First-principles data

We ran DFT (r2SCAN) on wurtzite cadmium selenide (remark: the highest of several in any direction) and found that its zone-center LO phonon frequency is 203 cm⁻¹. Experimentally, CdSe (P63mc) has a zone-centre LO phonon of 210 cm⁻¹ (bulk, Raman).

We ran r2SCAN+D3 on rock-salt lithium bromide (Fm-3m, #225) (remark: without LO-TO splitting) and found that its highest Γ-point phonon frequency is 178 cm⁻¹. In the lab, LiBr (Fm-3m) shows a highest zone-centre phonon of 170 cm⁻¹ (film, far-infrared transmission).

We ran DFT (r2SCAN) on thortveitite-type manganese(II) pyrophosphate (C2/m, #12) and found that its atomisation energy per atom is 5.35 eV per atom.

When Mn<sub>3</sub>Sn (P6<sub>3</sub>/mmc, #194) is calculated with r2SCAN+rVV10, the E<sub>f</sub> is -0.06 eV per atom.

When potassium dimolybdate (P-1, #2) is calculated with PBE+D3, the E<sub>f</sub> is -2.11 eV per atom.

When YFe<sub>3</sub> (R-3m, #166) is calculated with rVV10, the cell volume per atom is 15.1 Å³/atom.

When rhodium(III) oxide (R-3c, #167) is calculated with revPBE, the unit-cell parameter a is 5.203 Å and the lattice constant c is 14.125 Å. In the lab, it shows a = 5.11, c = 13.82 Å (corundum type).

When tellurium tetrachloride (C2/c, #15) is calculated with BLYP (remark: it relaxed far from the starting structure), the cell volume per atom is 129.7 Å³/atom. Experiment gives it a volume of 29.59 Å³/atom (173 K, diffraction).

We ran r2SCAN+rVV10 on calcium zinc oxysulfide (P6<sub>3</sub>mc, #186) and found that its unit-cell parameter a is 3.739 Å and its lattice constant c is 11.266 Å. When it is measured, a = 3.757 Å (hexagonal).

We ran PBE0 on orthorhombic perovskite samarium orthoferrite (remark: 4f moments left out) and found that its spin moment per Fe atom is 3.98 μB. Measurements on it find an ordered moment of 3.692 μB (single crystal, for Fe, single-crystal neutron diffraction at 300 K).

When Ba<sub>2</sub>Cu<sub>3</sub>O<sub>4</sub>Cl<sub>2</sub> (I4/mmm, #139) is calculated with HSE06+D3, the Debye temperature θ<sub>D</sub> is 304 K.

We ran optB86b-vdW on tetragonal CeC2 (I4/mmm) and found that its unit-cell parameter a is 3.743 Å and its lattice constant c is 6.304 Å. In experiments on it, a = 3.87, c = 6.48 Å (C11, CaC2 type).

We ran r2SCAN+rVV10 on pyrite-type cobalt diselenide and found that its E<sub>f</sub> is -0.36 eV per atom. Experimentally, it has a formation enthalpy of -105.5 kJ/mol, or -0.3645 eV/atom (298.15 K, selected mean of calorimetric and electrochemical cell values).

When Sr<sub>2</sub>(VO)<sub>3</sub>(SeO<sub>3</sub>)<sub>5</sub> (Pnma, #62) is calculated with RPBE (remark: it relaxed far from the starting structure), the unit-cell parameter a is 17.960 Å, the cell parameter along the b axis is 11.017 Å and the lattice constant c is 9.398 Å. Experimentally, it has a = 16.921, b = 10.644, c = 9.059 Å (293 K, diffraction, on the paper's own axes).

We ran HSE06+D3 on rock-salt rubidium chloride (Fm-3m, #225) and found that its second-order elastic constant C<sub>33</sub> is 46.6 GPa, its second-order elastic constant C<sub>44</sub> is 4.4 GPa and its second-order elastic constant C<sub>66</sub> is 4.4 GPa. Experimentally, RbCl (Fm-3m) has a C44 of 4.78 GPa (300 K).

When zinc oxide is calculated with RPBE, the optical dielectric constant is 5.13. In experiments on ZnO (P63mc), the electronic permittivity is 3.75 (wurtzite).

When L12 FePd<sub>3</sub> is calculated with PET-OMATPES (a learned potential that was trained on r2SCAN), at its own relaxed structure and not DFT's, the E<sub>f</sub> is -0.15 eV per atom. Experimentally, it has a formation enthalpy of -63.99 kJ/mol (high-temperature direct synthesis calorimetry).

When double perovskite strontium yttrium tantalate is calculated with r2SCAN+D3, the ε(0) is 25.3. Experiment gives Sr(Y0.5Ta0.5)O3 (alloy, perovskite) a static permittivity of 28 (ceramic, microwave frequency).

When A15 Cr<sub>3</sub>Ga (Pm-3n, #223) is calculated with revPBE+D3, the spin moment per Cr atom is 0.00 μB.

When palladium is calculated with RPBE, the bulk modulus B<sub>0</sub> is 146 GPa. When it is measured, the bulk modulus is 193.1 GPa (fcc, 298 K, derived from single-crystal elastic constants).

When Rb<sub>2</sub>AgVS<sub>4</sub> (Fddd, #70) is calculated with r2SCAN0, the cell volume per atom is 28.6 Å³/atom. As measured, Rb2AgVS4 (Fddd) has a volume of 28.16 Å³/atom (diffraction).

When Sc<sub>5</sub>Pb<sub>3</sub> (P6<sub>3</sub>/mcm, #193) is calculated with HSE06+D3, the cell volume per atom is 22.8 Å³/atom. Experiment gives it a volume of 23.90 Å³/atom (diffraction).

When NaCl-type ytterbium monosulfide is calculated with HSE06, corrected for spin-orbit coupling, the E<sub>f</sub> is -2.26 eV per atom. When it is measured, the formation enthalpy is -2.12 eV/atom (298 K).

When Sr-122 (I4/mmm, #139) is calculated with revPBE (remark: in its own antiferromagnetic order), the net spin moment is 0.00 Bohr magnetons per atom.